{"formula": "rhombohedral IrInF6", "sg": "R-3", "xc": "LDA", "remark": "doubtful", "hole effective mass (harmonic mean over directions) [m_e]": 7.518}
{"formula": "InAl3P3Sb", "sg": "Pmm2", "case": "+2% uniaxial strain along [001]", "xc": "GGA-PBEsol", "remark": "doubtful", "hole effective mass (harmonic mean over directions) [m_e]": 0.359}
{"formula": "cubic Bi2Ge2O7", "sg": "Fd-3m", "case": "-1.2% [001] uniaxial strain", "xc": "GGA-PBEsol", "hole effective mass (harmonic mean over directions) [m_e]": 2.447, "E_strained − E_unstrained [meV atom⁻¹]": 1.351, "uniaxial stress (+ tensile, − compressive) [GPa]": -2.751}
{"formula": "delafossite copper(I) aluminate", "sg": "R-3m", "case": "+2% uniaxial deformation along [0001], cell otherwise fixed", "experimental value": "unstrained CuAlO2 (delafossite 3R, R-3m): hole mass = 0.9 m_e (single crystal, in the basal plane, 300 K, ARPES)", "xc": "GGA-PBEsol", "remark": "doubtful: two programs disagree under PBEsol", "hole effective mass (harmonic mean over directions) [m_e]": 1.840}
{"formula": "rhombohedral AlIn6P7", "sg": "R3m", "xc": "GGA-PBEsol", "hole effective mass (harmonic mean over directions) [m_e]": 0.162}
{"formula": "BiTaO4", "sg": "P2/c", "xc": "r2SCAN+rVV10", "hole effective mass (harmonic mean over directions) [m_e]": 0.858}
{"formula": "Na2SiMoN4", "sg": "I-4", "case": "+3% biaxial strain in the (001) plane", "xc": "r²SCAN", "remark": "doubtful", "hole effective mass (harmonic mean over directions) [m_e]": 1.732}
{"formula": "cubic GaNaCs2Br6", "sg": "Fm-3m", "xc": "HSE", "remark": "doubtful", "hole effective mass (harmonic mean over directions) [m_e]": 1.340}